Calculated properties

[HSE06] PbSnO3 (lead metastannate) [R-3c], at 6 GPa: calculated electronic band gap = 3.21 eV [measured: PbSnO3 (Fd-3m) at ambient pressure: band gap 2.8 eV (powder, UV-vis diffuse reflectance)]
[r2SCAN] NiN4H6O4 [C2/m]: median energy of optical transitions = 6.087 eV
[HSE06] CaHfS3 (calcium hafnium sulfide) [R-3]: formation enthalpy = -1.93 eV per atom
[PBEsol] FePdS2 [P-6m2], -1% uniaxial strain along [0001] (remark: doubtful): MCA energy (positive for easy-axis anisotropy) = -0.044 meV per atom, E_MCA/V (easy axis positive) = -0.482 MJ/m³, σ_uniaxial (tensile > 0) = -3.418 GPa
[r2SCAN] Hf15Co [Cmmm]: mean atomic volume = 21.4 Å^3/atom
[rigid-ion Morse (force field)] BaCa5O6 [C2/m]: lowest Γ-point phonon frequency excluding acoustic modes (imaginary reported as negative) = 123.3 cm^-1
[r2SCAN] Ca3RhCu [P21/m], -1.6% biaxial strain in the (100) plane: energy difference ΔE with respect to the unstrained lattice = 3.060 meV per atom, direction-averaged in-plane stress σip (positive for tension) = -1.184 GPa
[MACE-MPA-0 (machine-learned potential)] Rh7Co [I4/mmm]: mean atomic volume = 13.9 Å^3/atom
[PBEsol] Mn2Hg2SeTe3 [P3m1]: mean atomic volume = 31.0 Å^3/atom
[r2SCANh] B2 strontium oxide, at 15 GPa: calculated electronic band gap = 4.05 eV [measured: SrO (NaCl type, Fm-3m) at ambient pressure: band gap 6.0 eV (approximate)]
[TM] 9R-barium metasilicate, +0.75% biaxial strain in the (0001) plane: harmonic average of the effective mass of holes over crystal directions = 1.833 m₀
[r2SCAN] MgAg3 [Pmmn]: DOS near EF (about ±0.2 eV) = 0.256 states/eV per atom